First-principles data

## LaSF (No. 62)
HSE06 results
V/N: 22.7 Å³/atom
experiment: LaSF (P4/nmm): volume = 18.96 Å³/atom (diffraction)

## Ti3Ga (Pm-3n)
r2SCAN results
V/N: 16.2 Å³/atom
experiment: Ti3Ga (P63/mmc): volume = 16.54 Å³/atom (diffraction)

## ordered Sc₀.₂₅In₀.₂₅Al₀.₅N (No. 115), (001) in-plane biaxial strain of +2.4%
SCAN results
V/N: 12.7 Å³/atom

## 27R-SiC (No. 160), uniaxial strain ∥ [11̄00]: +3%
SOGGA results
V/N: 10.5 Å³/atom
experiment: unstrained SiC (27-layer polytype, R3m): volume = 10.34 Å³/atom (diffraction)

## HfTiNbPd (No. 35)
PBEsol results
V/N: 17.2 Å³/atom

## chalcopyrite CuBSe₂, (100) in-plane biaxial strain of -1.5%
PBEsol results
V/N: 16.3 Å³/atom

## ordered Si₀.₅Sn₀.₅ (No. 187), at p = 1 GPa
SCAN0 results
remark: doubtful: the cell may not be fully relaxed
V/N: 26.2 Å³/atom

## Ag₁₀PtAu (No. 69), (100) in-plane biaxial strain of +3%
SOGGA results
V/N: 16.8 Å³/atom

## L12 Pd₃Sn, (111) in-plane biaxial strain of +1.5%
PET-OMAD-S (machine-learned potential) results
V/N: 15.9 Å³/atom
experiment: unstrained Pd3Sn (Pm-3m): volume = 15.61 Å³/atom (diffraction)

## Ba₃V₂O₈ (No. 166)
LDA results
V/N: 15.0 Å³/atom
experiment: volume = 15.88 Å³/atom (diffraction)

## In₂AlAsSb₂ (No. 156), (0001) in-plane biaxial strain of +2%
LDA results
V/N: 30.5 Å³/atom

## K3ZnF6 (P-1), -1.5% biaxial strain in the (001) plane
r2SCAN results
V/N: 16.1 Å³/atom

## CsLiZnS₂ (No. 119)
PET-OMat-S (machine-learned potential) results
V/N: 23.8 Å³/atom

## AgCuIn (No. 107), (100) in-plane biaxial strain of -3%
PET-MAD-S 1.6 (machine-learned potential) results
V/N: 16.7 Å³/atom

## BaAgCu (No. 187)
r2SCAN+D3(BJ)-ATM results
V/N: 26.7 Å³/atom

## CrCo₅ (No. 123)
PBEsol results
V/N: 10.4 Å³/atom

## Sn2GeSi (P-4m2), -1.5% biaxial strain in the (001) plane
revTPSS results
V/N: 27.6 Å³/atom

## Ga₅N₄P (No. 44)
PET-MAD-S 1.6 (machine-learned potential) results
V/N: 12.8 Å³/atom

## Pb₃Sn₃SeS₅ (No. 8), (100) in-plane biaxial strain of +0.75%
LDA results
V/N: 25.2 Å³/atom

## Pt6CdAg3 (Pm), +0.75% biaxial strain in the (010) plane
PBEsol results
V/N: 15.8 Å³/atom

## KAgO₂ (No. 15)
r2SCAN results
V/N: 19.7 Å³/atom

## MoSTe (No. 8), uniaxial strain ∥ [010]: -1.5%
PET-OMat-S+D3(BJ) (machine-learned potential) results
V/N: 20.9 Å³/atom

## C₃Si₂ (No. 44)
HISS results
V/N: 9.3 Å³/atom

## LaBiAl2O6 (Imm2)
PBEsol results
V/N: 10.8 Å³/atom

## PbCl₄ (No. 121), at p = 4.5 GPa
HSE06+D3 results
V/N: 25.2 Å³/atom
experiment: PbCl4 (C2/c) at ambient pressure: volume = 30.40 Å³/atom (150 K, diffraction)

## L12 Pt₃In (No. 221), (111) in-plane biaxial strain of +0.8%
PBEsol results
V/N: 16.0 Å³/atom
experiment: unstrained Pt3In (Pm-3m): volume = 15.86 Å³/atom (diffraction)

## GeSi₂ (No. 141), uniaxial strain ∥ [100]: +1%
r2SCAN results
V/N: 21.0 Å³/atom

## ordered Mg₀.₄Zn₀.₆Te (No. 139)
r2SCAN results
V/N: 24.7 Å³/atom

## BaMgPd₂Al₂ (No. 164)
r2SCAN+SOC results
V/N: 22.4 Å³/atom

## CaScB4 (P6/mmm)
rev-vdW-DF2 results
V/N: 11.0 Å³/atom

## ordered HgSe₀.₇₅Te₀.₂₅ (No. 160)
PBEsol results
V/N: 30.2 Å³/atom

## ZrNi₆Al (No. 123)
MACE-MPA-0 (machine-learned potential) results
V/N: 12.3 Å³/atom